Task: estimate the PBE+rVV10L result for AsSbSiZn [No. 160] ((0001)-plane biaxial strain: +1%).
Answer: density of electronic states g(E) within roughly 0.2 eV on either side of the Fermi level 0.334 states/eV per atom and Fermi velocity averaged over the Fermi surface 4.293 10⁵ m/s

Q: What does DFT (PBEsol) give for Sc2In3AlN6 [Pmm2] (at 4 GPa)?
A: The volume per atom is 11.3 A^3/atom.

Experiment gives AsIn (F-43m) a highest zone-centre phonon of 221.8 cm⁻¹ (polycrystal, 295 K, micro-Raman).
Task: estimate the r²SCAN+D3(BJ) result for zinc blende AsIn [No. 216] (remark: without LO-TO splitting).
Answer: top zone-centre optical mode 214 cm^-1

Task: estimate the EAM (force field) result for PdNi2 [Immm].
Answer: volume per atom 12.4 A^3/atom

Task: estimate the DFT (PBEsol) result for CoRuSi4 [No. 166] (under 6 GPa).
Answer: density of electronic states g(E) within roughly 0.2 eV on either side of the Fermi level 0.344 states/eV per atom

Task: estimate the MACE-MPA-0 (machine-learned potential) result for N8Nb3Ta3V2 [No. 156].
Answer: volume per atom 10.5 A^3/atom

Task: estimate the r2SCAN meta-GGA result for As2Ga2InSb [No. 44].
Answer: B_0 57 GPa

Task: estimate the DFT-LDA result for HfSnSSe3 [P3m1] (at 4.5 GPa) (remark: without LO-TO splitting).
Answer: top zone-centre optical mode 346 cm^-1

In the lab, unstrained Cr2S4Zn (Fd-3m) shows a saturation moment per atom of 0.8571 μB (single crystal, in a saturating field, 1.5 K, pulsed-field magnetisation).
Task: estimate the WC result for kalininite (Cr2S4Zn) (-1.5% [001] uniaxial strain, lateral dimensions fixed).
Answer: magnetization M 0.86 μ_B/atom

Experimentally, BrNa (NaCl structure, Fm-3m) at ambient pressure has a band gap of 7.5 eV (approximate value).
Task: estimate the GW (G0W0@LDA) result for rock salt BrNa (under 1.5 GPa).
Answer: computed band gap E_g 6.73 eV

Task: estimate the PET-OMAD-S (machine-learned potential) result for CaO6SrTa2 [No. 44] ((001)-plane biaxial strain: -3.6%, cell clamped out of plane).
Answer: strain energy 39.71 meV per atom and mean in-plane stress σ_∥ (positive = tensile) -15.14 GPa

Q: What does DFT (PBE) give for Cd2SeTe [No. 38]?
A: The E_f is -0.37 eV per atom.

Task: estimate the DFT (PBEsol) result for GeO7SiY2 [No. 8] ((001)-plane biaxial strain: +1%).
Answer: electron effective mass 0.47 m_0

As measured, unstrained CdH2O2 (Cm) has a volume of 9.85 Å³/atom (diffraction).
Q: What does DFT (PBEsol) give for gamma-CdH2O2 (uniaxial strain ∥ [100]: +2%)?
A: The volume per atom is 9.9 A^3/atom.

Q: What does MACE-MPA-0 (machine-learned potential) give for FeNi6Pt [No. 123]?
A: The Hill shear modulus is 93.75 GPa, the Young's modulus (Voigt–Reuss–Hill average) is 245.1 GPa, the c11 is 290.4 GPa, the c12 is 176.6 GPa, the c13 is 171.2 GPa and the c33 is 288.7 GPa.

Q: What does DFT (PBEsol) give for Ga2La [No. 191] ((0001)-plane biaxial strain: -1.5%)?
A: The ε_zz (z normal to the (0001) plane) is 1.134 %.